TiVO₄ in P2₁/m by SevenNet-l3i5 (machine-learned potential) => G_VRH 21.67 GPa, E_VRH 59.53 GPa, VRH Poisson's ratio 0.373, polycrystalline longitudinal sound velocity 6.346 km s⁻¹, vt (polycrystal) 2.855 km s⁻¹, θD from elastic constants 373.2 K
MgV₄GaC₂ in P-6m2 by PET-OMAD-S (machine-learned potential) => G_VRH 87.78 GPa, E_VRH 217.2 GPa, stiffness matrix element C11 258.5 GPa, stiffness matrix element C12 82.39 GPa, stiffness matrix element C13 78.28 GPa, stiffness matrix element C33 245.4 GPa
ZrPtNi₄ in F-43m by EAM (force field) => G_VRH 70.02 GPa, E_VRH 187.1 GPa, stiffness matrix element C11 266.1 GPa, stiffness matrix element C12 152.6 GPa, stiffness matrix element C44 80.61 GPa, VRH Poisson's ratio 0.336
BaV₂F₁₂ in P1 by rVV10 => G_VRH 5.34 GPa, E_VRH 14.67 GPa, VRH Poisson's ratio 0.374
YLuNi₂In₄ in Amm2 by MACE-MPA-0 (machine-learned potential) => G_VRH 32.12 GPa, E_VRH 84.29 GPa, highest zone-center phonon frequency of the computed cell 179.0 1/cm, mixing energy relative to YNiIn₂ and LuNiIn₂ in the Cmcm structure 2.438 meV atom⁻¹, VRH Poisson's ratio 0.312, polycrystalline longitudinal sound velocity 3.720 km s⁻¹
Sc3TiN4 in Pm-3m by PET-OMat-S (machine-learned potential) => G_VRH 164.7 GPa, E_VRH 389.3 GPa, stiffness matrix element C11 415.2 GPa, stiffness matrix element C12 98.63 GPa, stiffness matrix element C44 169.1 GPa, VRH Poisson's ratio 0.182
ordered ZnSe₀.₆Te₀.₄ in R3m by Stillinger-Weber (force field) => G_VRH 30.76 GPa, E_VRH 81.16 GPa, stiffness matrix element C11 139.1 GPa, stiffness matrix element C12 63.82 GPa, stiffness matrix element C13 45.23 GPa, stiffness matrix element C33 100.9 GPa
rhombohedral barium titanate by rigid-ion Morse (force field) (remark: doubtful) => G_VRH 88.02 GPa, E_VRH 223.7 GPa, stiffness matrix element C11 227.3 GPa, stiffness matrix element C12 130.5 GPa, stiffness matrix element C44 131.2 GPa, VRH Poisson's ratio 0.271 [experimental value: BaTiO3 (P4mm): shear modulus = 38 GPa (ceramic, 298 K, about 99% dense, ultrasonic), Young's modulus = 113 GPa (piezoelectric ceramic), Poisson's ratio = 0.3 (ceramic, poled, 5.55 g/cm3)]
Ba₂La₂CoTe₂O₁₂ in R-3 by hybrid DFT (HSE06) => G_VRH 50.65 GPa, E_VRH 130.7 GPa, stiffness matrix element C11 199.5 GPa, stiffness matrix element C12 88.95 GPa, stiffness matrix element C13 56.22 GPa, stiffness matrix element C33 149.7 GPa
Ba₈Pd₄Te₃S in C2/m by PET-OMAD-S+D3(BJ) (machine-learned potential) => G_VRH 16.82 GPa, E_VRH 43.46 GPa, highest zone-center phonon frequency of the computed cell 150.5 1/cm, mixing energy relative to Ba₂PdS and Ba₂PdTe in the Imma structure 27.49 meV atom⁻¹, VRH Poisson's ratio 0.292, polycrystalline longitudinal sound velocity 3.149 km s⁻¹
Hf₃Zr₃FeBi₂ in P-62m by PET-OMat-S (machine-learned potential) => G_VRH 50.49 GPa, E_VRH 129.9 GPa, stiffness matrix element C11 160.8 GPa, stiffness matrix element C12 76.64 GPa, stiffness matrix element C13 70.75 GPa, stiffness matrix element C33 155.6 GPa
TaWMo3 in Cm by PET-OMAD-S (machine-learned potential) => G_VRH 91.03 GPa, E_VRH 243.7 GPa, VRH Poisson's ratio 0.338, polycrystalline longitudinal sound velocity 5.215 km s⁻¹, vt (polycrystal) 2.577 km s⁻¹, θD from elastic constants 343.1 K
Ca₂SCl₂ in R-3m by r²SCAN+D3(BJ) => G_VRH 14.69 GPa, E_VRH 36.91 GPa, stiffness matrix element C11 72.04 GPa, stiffness matrix element C12 17.97 GPa, stiffness matrix element C13 11.49 GPa, stiffness matrix element C33 27.76 GPa
CoNiCu₆ in P3m1 by EAM (force field) => G_VRH 53.61 GPa, E_VRH 142.4 GPa, stiffness matrix element C11 232.2 GPa, stiffness matrix element C12 119.6 GPa, stiffness matrix element C13 70.92 GPa, stiffness matrix element C33 257.2 GPa
CaCu₃Ge₄O₁₂ in Im-3 by hybrid DFT (HSE06) => G_VRH 141.7 GPa, E_VRH 354.6 GPa, stiffness matrix element C11 432.6 GPa, stiffness matrix element C12 140.2 GPa, stiffness matrix element C44 138.8 GPa, maximum local spin moment 0.754 Bohr magnetons [experimental value: ordered moment = 1.1 μB (polycrystal, for Cu, 5 K, SQUID saturation magnetization per Cu)]
Ni₇GaAs₂ in I4/mmm by PET-OMat-S (machine-learned potential) => G_VRH 52.42 GPa, E_VRH 141.9 GPa, stiffness matrix element C11 206.2 GPa, stiffness matrix element C12 122.8 GPa, stiffness matrix element C13 149.8 GPa, stiffness matrix element C33 194.9 GPa